DFT results

[r²SCAN] CsCrTe2O6 in P63mc: magnetic moment per atom = 0.30 μB/atom
[PBEsol] scandium(III) selenide, ultrathin sheet: average nearest-neighbor distance = 2.581 Å, thickness between the outermost atoms = 5.384 Å, a = 3.791 Å, length of lattice vector b = 9.325 Å, mean first-shell distance ⟨R⟩ for the Sc site = 2.665 Å
[SevenNet-0 (machine-learned potential)] CaO2Zn in P-4m2: atomic volume = 13.7 Å³/atom
[rSCAN] CRe2ScSi in Cmcm: density of states within about 0.2 eV of the Fermi energy = 0.434 states/eV per atom
[PBEsol] titanium orthosilicate in P2, -1% isotropic strain within the (001) plane: atomic volume = 15.6 Å³/atom
[PBE+D3(BJ)] PbHgS2 in R3m, at 4.5 GPa: atomic volume = 21.9 Å³/atom
[PET-OMat-S (machine-learned potential)] Cr3MnSe4 in P2/m, +2.4% [100] uniaxial strain: atomic volume = 19.5 Å³/atom
[PBE] VCo2PdSi2 in P21/m: density of states within about 0.4 eV of the Fermi energy = 0.860 states/eV per atom
[RPBE] CaIrO3 in Cmcm, -0.5% biaxial strain in the (001) plane: magnetic moment per atom = 0.10 μB/atom [measured: unstrained CaIrO3 (Cmcm): saturation moment per atom = 0.008 μB (polycrystal, 5 K, SQUID magnetometry)]
[r2SCAN+rVV10] Ge2Ti2Te5 in P-3m1: density of states within about 0.2 eV of the Fermi energy = 0.685 states/eV per atom
[PET-MAD-S 1.6 (machine-learned potential)] dinickel germanide in P6_3/mmc, -2% isotropic strain within the (0001) plane: energy difference ΔE with respect to the unstrained lattice = 12.78 meV per atom, mean in-plane stress (negative in compression) = -9.079 GPa
[r²SCAN] In4S2SeTe, ultrathin sheet, uniaxial strain of +2% in the sheet plane, transverse to the shortest primitive vector, no Poisson relaxation: average nearest-neighbor distance = 2.600 Å, thickness between the outermost atoms = 5.540 Å, minimum first-shell distance around Te = 2.816 Å, maximum first-shell bond length around tellurium = 2.836 Å
[HSE06@PBE] SiO2 in P6222, +2% biaxial strain in the (0001) plane: computed smallest direct gap = 7.603 eV [measured: unstrained SiO2 (P42/mnm): optical gap = 8.75 eV (single crystal, 290 K, optical absorption threshold)]
[PBE+D3(BJ)] S5Se3Sn3Ti in P3m1 (remark: doubtful: the gap is so narrow that the bands may be inverted): effective mass of electrons = 0.84 m0
[PBEsol] gaspéite (nickel carbonate), +1% [11-20] uniaxial strain (remark: doubtful): directionally averaged hole effective mass (harmonic mean) = 3.004 m0
[r²SCAN] aluminum hydride in R-3c, external pressure of 4.5 GPa (remark: without LO-TO splitting): highest optical phonon frequency at Γ = 2105 cm⁻¹
[LDA] Hg2S6TeZn5 in R3m: arithmetic mean of the Voigt and Reuss shear moduli = 21.68 GPa, modulus of elasticity (Hill average) = 59.18 GPa, second-order elastic constant C11 = 102.5 GPa, second-order elastic constant C12 = 55.43 GPa, second-order elastic constant C13 = 53.44 GPa, second-order elastic constant C33 = 131.9 GPa
[PET-MAD-S 1.6+D3(BJ) (machine-learned potential)] anatase-type zirconia, -1% isotropic strain within the (110) plane: atomic volume = 14.2 Å³/atom [measured: unstrained ZrO2 (P21/c): volume = 11.74 Å³/atom (diffraction)]
[PBEsol] CsHgBr3 in Pm-3m: polycrystalline longitudinal sound velocity = 2.753 km/s, transverse elastic wave velocity in the polycrystal = 1.349 km/s, Debye temperature from elastic constants = 139.0 K
[PET-OMat-S (machine-learned potential)] SSeSn2 in Fd-3m: formation energy per atom = -0.43 eV per atom
[PBEsol] NbO8Zr3 in P-4m2, -1% isotropic strain within the (001) plane: a = 3.537 Å, c-axis lattice parameter = 10.29 Å, crystal density = 6.381 g/cm3, average nearest-neighbor distance = 2.057 Å, minimum first-shell distance around O = 2.034 Å, maximum first-shell bond length around oxygen = 2.606 Å
[PBEsol] AuAgSn8 in C222, on the lattice of AuCuSn8: average nearest-neighbor distance = 2.828 Å, average distance from the Ag site to its 8 nearest neighbors = 2.850 Å
[r2SCAN+rVV10] delta′-NbN in P63/mmc (remark: doubtful: the pseudopotential, basis or grid may have caused an error): formation energy per atom = -1.13 eV per atom [measured: NbN (phase not stated): formation enthalpy = -237.7 kJ/mol (298 K)]
[PBE+U] Ba2LaMn2O7 in I4/mmm: atomic volume = 13.9 Å³/atom